Simulation summary

compound, symmetry, case, method, cell volume per atom [Å³/atom], lab value
Br1 Cl3 Cs1 Mg1 Rb1, "I4mm, tetragonal", -, r2SCAN meta-GGA, 31.5, -
ordered Sc0.5Al0.5N, "R3m, rhombohedral", +1% (0001) biaxial strain, r2SCAN meta-GGA, 12.6, -
4H-silicon carbide, -, -, r2SCAN meta-GGA, 10.3, "SiC (24-layer polytype, R3m): volume 10.37 Å³/atom (diffraction)"
As2Se3 (arsenic triselenide), "P-3m1, trigonal", under 2 GPa, PBEsol+D3, 22.2, As2Se3 (P21/c) at ambient pressure: volume 25.93 Å³/atom (diffraction)